| crystal | symmetry | case | method | remark | result | experiment |
|---|---|---|---|---|---|---|
| MgZnSe2 | R3m | at 6 GPa | GGA-PBEsol | - | cell parameter a 3.960 angstrom; lattice parameter c 19.58 angstrom; theoretical density 4.638 g/cm3; mean distance to the closest neighbouring atom 2.406 angstrom; smallest first-neighbour distance of selenium 2.379 angstrom; maximum distance from Se to its first-shell neighbors 2.492 angstrom | - |
| famatinite-type Cu3AsSe4 | - | - | PET-OMat-S (machine-learned potential) | - | cell volume per atom 22.1 Å3/atom | - |
| MgCN2 | R-3m | - | HSE06@PBE | - | calculated minimum direct energy gap 5.865 eV | - |
| Sc2Pt8GaSb | R3m | at 3 GPa | GGA-PBEsol | - | cell volume per atom 17.1 Å3/atom | - |
| Zn2PtGa | F-43m | - | SevenNet-0 (machine-learned potential) | - | lowest zone-centre optic mode frequency (negative when imaginary) 36.22 cm⁻¹ | - |
| ScAuF4 | R-3m | - | PW91 | doubtful: it includes the strain energy of another functional's geometry | ΔHf -2.60 eV per atom | - |
| HfMoCSi | R3m | - | GGA-PBEsol | - | density of states N(E) averaged over approximately EF ± 0.2 eV 0.439 states/eV per atom; mean Fermi speed 3.649 10⁵ m/s | - |
| rock-salt LaAs | - | +0.5% uniaxial strain along [111] | rSCAN | doubtful: so small a gap may close between the k-points | calculated electronic band gap 0.03 eV | - |
| Mg3CuO4 | Cm | - | MACE-MPA-0 (machine-learned potential) | - | ΔHf -2.22 eV per atom | - |
| TaPt3 | Pmmn | - | LDA (VWN) | - | density of states N(E) averaged over approximately EF ± 0.2 eV 0.559 states/eV per atom | - |
| Al3Ti2 | R-3m | - | LDA | - | calculated electronic band gap 0.00 eV | - |
| hcp Tl | - | - | SevenNet-0 (machine-learned potential) | - | elastic constant C11 19.87 GPa; elastic constant C12 29.05 GPa; elastic constant C13 21.04 GPa; elastic constant C33 27.56 GPa; elastic constant C44 -0.55 GPa | C11 40.8 GPa (single crystal, 300 K, ultrasonic pulse-echo), C12 35.4 GPa (hexagonal, single crystal, 298 K, adiabatic), C13 29 GPa (hexagonal, single crystal, 298 K, adiabatic), C33 52.8 GPa (single crystal, 300 K), C44 7.2 GPa (hexagonal, single crystal, 298 K) |